DFT results

- Cu2TaTi (space group P2/m): SG4 volume 14 Å³/atom
- HfPbSe3 (space group P-1): r²SCAN computed band gap 0.5 eV
- cubic diamond (C), +1.5% biaxial strain in the (110) plane: r²SCAN static permittivity 6; vs experiment: unstrained C (cubic, Fd-3m): static permittivity = 5.7
- CuNb5 (space group P4/mmm): r²SCAN volume 17 Å³/atom
- MoSe3TaTe (space group P3m1): r²SCAN+D3(BJ) lowest optical phonon at the zone centre (negative if imaginary) 21.46 cm⁻¹
- CaLaMg2 (space group Immm): HISS density of states within about 0.4 eV of the Fermi level 0.655 states/eV per atom
- AgGa4InSSe4Te3 (space group Cm): HSE06 mean distance from S to its 3 nearest neighbours 2.424 Å, mean distance from Te to its 3 nearest neighbours 2.703 Å
- Al3Cu3NbTa (space group P4mm), -3% biaxial strain in the (001) plane: r²SCAN lattice constant a 3.730 Å, lattice constant c 8.174 Å, density 7.966 g/cm³, mean distance to the nearest neighbour 2.602 Å, shortest distance from Cu to its first shell of neighbours 2.546 Å, longest distance from Cu to its first shell of neighbours 2.960 Å
- Ca2HgCuP2 (space group P-6m2): PET-MAD-S 1.6 (machine-learned potential) (remark: without LO-TO splitting) top optical phonon 283 cm-1
- TiTaNi2Si2 (space group Amm2): r²SCAN+rVV10 computed band gap 0.0 eV
- Au3NbTe4 (space group P-43m): PBEsol elastic constant C44 15.83 GPa, Poisson's ratio (Hill average) 0.261, longitudinal speed of sound in a polycrystal 2.562 km/s, transverse speed of sound in a polycrystal 1.456 km/s, elastic Debye temperature 155.6 K
- Eu4O4SSe (space group C2/m): PBEsol mean distance from S to its 6 nearest neighbours 2.943 Å, mean distance from Se to its 6 nearest neighbours 2.963 Å
- BiKS2 (space group P-3m1): r²SCAN energy of formation -0.9 eV/atom
- Ga3Zn (space group P-6m2), on the lattice of ZnAl3: r²SCAN (remark: without LO-TO splitting) top optical phonon 195 cm-1
- Cu2Al (space group P21/m): PBEsol mean distance from the Cu site to its 12 nearest neighbours 2.627 Å
- Ge3Se2Sn3Te4 (space group C2/m): PET-MAD-S 1.6 (machine-learned potential) lowest optical phonon at the zone centre (negative if imaginary) -38.22 cm⁻¹
- AlB2-type B2Nb (space group P6/mmm), -1.6% biaxial strain in the (10-10) plane: rev-vdW-DF2 density of states within about 0.2 eV of the Fermi level 0.334 states/eV per atom, mean Fermi velocity 8.373 10⁵ m/s, energy relative to the unstrained cell 9.403 meV/atom, mean in-plane stress, positive in tension -10.40 GPa
- Ba2Pt2Zn (space group R-3m), on the lattice of Ba2Rh2Zn: PBEsol density of states within about 0.2 eV of the Fermi level 0.530 states/eV per atom
- NbO5V (space group Pmn21), +0.8% biaxial strain in the (001) plane: r²SCAN volume 13 Å³/atom
- Cs2HgPo2 (space group C2/m): PBEsol hole mass (harmonic mean over directions) 0.509 m_e
- AgAlS2 (space group Pna21): HSE06 energy of formation -0.9 eV/atom
- Mg2HgZnS4 (space group P3m1), at 4 GPa: r²SCAN+D3(BJ) volume 21 Å³/atom
- AlIn2Sb3 (space group P3m1): SG4 computed band gap 0.2 eV
- ZrPt2S2Te4 (space group P3m1), at 0.5 GPa: M06-SX density of states within about 0.2 eV of the Fermi level 0.160 states/eV per atom
- Au2Sr (space group Fd-3m): LDA volume 22 Å³/atom; vs experiment: Au2Sr (Imma): volume = 24.15 Å³/atom (diffraction)
- LiZn2GaPb (space group I-4m2): PET-MAD-S 1.6 (machine-learned potential) (remark: doubtful: the cell is unstable against strain in DFT) elastic constant C11 31.27 GPa, elastic constant C12 56.64 GPa, elastic constant C13 32.10 GPa, elastic constant C33 91.87 GPa, elastic constant C44 6.63 GPa
- CrCu4In (space group F-43m): r²SCAN bulk modulus 127 GPa
- CaF6LaNa (space group P3), -1% biaxial strain in the (0001) plane: r²SCAN lowest optical phonon at the zone centre (negative if imaginary) 97.52 cm⁻¹, mean electronic relative permittivity 2.366, long-wavelength refractive index (mean over directions) 1.538, birefringence (extraordinary less ordinary index) 0.025
- Li3N (space group Pm-3m): PBEsol energy of formation -0.4 eV/atom; vs experiment: Li3N (P6/mmm): formation enthalpy = -165 kJ/mol (298 K, Kubaschewski thermochemical tables)
- Ag3TaSSe3 (space group R3m): PBEsol hole mass (harmonic mean over directions) 0.622 m_e, shear modulus (Hill average) 12.57 GPa, Young's modulus (Hill average) 32.55 GPa, elastic constant C11 40.87 GPa, elastic constant C12 15.59 GPa
- GaKMg2S4 (space group I-42m): r²SCAN mean electron mass 0.28 m_e
- Al2AsInP2 (space group P3m1): MS1 hole mass (harmonic mean over directions) 0.296 m_e